Computed values

MgZnO₂ (No. 156); DFT (PBEsol); calculated minimum direct band gap 1.529 eV; vs expt.: MgZnO2 (alloy, P63mc): band gap = 4.5 eV (film)